Calculated properties

| Compound | Space group | Case | Method | Result | expt. |
|---|---|---|---|---|---|
| AuAg2Pd3 | Amm2 | - | WC | V/N 15.8 Å³ per atom | - |
| α-titanium aluminium carbide 312 | - | - | PET-MAD-S 1.6 (machine-learned potential) | formation energy per atom -0.93 eV atom⁻¹ | - |
| Hf2CoNi2Si4 | Imm2 | at 6 gigapascals | DFT (r2SCAN) | V/N 13.9 Å³ per atom | - |
| GeO2 (germanium(IV) oxide) | I41/amd | - | HSEsol | computed direct gap Eg,dir 4.837 eV | GeO2 (rutile, P42/mnm): band gap = 4.68 eV (10 K, optical absorption) |